Computed values

* D022 VAl3 (I4/mmm): r2SCAN theoretical VBM–CBM gap 0.0 eV
* Cu5WPS8 (P-4m2): HSE06 theoretical VBM–CBM gap 1.8 eV
* Hg2Zn2(SO4)3 (Cc): HSE06 theoretical VBM–CBM gap 3.9 eV
* TbZrSb (I4/mmm): HSE06 (remark: 4f levels left out) theoretical VBM–CBM gap 0.0 eV
* TaI2Br2 (Immm): optB86b-vdW theoretical VBM–CBM gap 0.9 eV
* RbZr2Pd2As3 (P-3m1): r2SCAN theoretical VBM–CBM gap 0.0 eV
* Lu2H2SeI2 (Imm2): HSE06 theoretical VBM–CBM gap 1.6 eV
* ZrNBr (Pmmn): GW (G₀W₀@r2SCAN) theoretical VBM–CBM gap 3.1 eV
* Zr4SBr2 (R3m): r2SCAN theoretical VBM–CBM gap 0.0 eV
* Sn3O4 (P2_1/c): r2SCAN+rVV10 theoretical VBM–CBM gap 2.1 eV [lab value: Sn3O4 (P21/c): band gap = 2.46 eV (powder, nanostructure, UV-vis diffuse reflectance)]
* LaY2Ga (P4/mmm): r2SCAN theoretical VBM–CBM gap 0.0 eV
* K3Nb2AsSe11 (Cc): r2SCAN+rVV10 theoretical VBM–CBM gap 1.4 eV